Compound & Symmetry & System & Method & Remark & Result & lab value \\
\hline
W3MoCu2Al10 & P4/mmm & +1% biaxial strain in the (001) plane & EAM (force field) & - & volume per atom 16.2 Å³ per atom & - \\
C6H12As2O8 & P-1 & - & DFT-r2SCAN & doubtful: it includes the strain energy of another functional's geometry & E_form -0.62 eV atom⁻¹ & - \\
Cu3BaO4 & Cmmm & +2.25% uniaxial strain along [001] & DFT-r2SCAN & - & a-axis length 5.508 Å; unit-cell edge length b 10.97 Å; lattice constant c 4.033 Å; D_calc 5.341 g/cm^3; mean distance to the closest neighbouring atom 2.036 Å; shortest Ba–neighbor distance in the first coordination shell 2.832 Å & Cu3BaO4 (Cmmm): a = 5.54, b = 10.97, c = 3.94 Å (diffraction, on the paper's own axes) \\
A15 AuV3 & - & - & DFT-HSE06 & doubtful: it includes the strain energy of another functional's geometry & E_form -0.04 eV atom⁻¹ & - \\
C5FeSe5 & C2/c & - & rev-vdW-DF2 & doubtful: it includes the strain energy of another functional's geometry & E_form 1.00 eV atom⁻¹ & - \\
HgPtVLi & F-43m & - & DFT-PBEsol & - & volume per atom 14.9 Å³ per atom & - \\
BiCaO3 & R-3 & - & HSE06+BSE & - & median optical transition energy 4.693 eV & - \\
Ga2PtLa & Cmmm & -4.5% biaxial strain in the (010) plane & DFT-PBEsol & - & volume per atom 19.6 Å³ per atom & - \\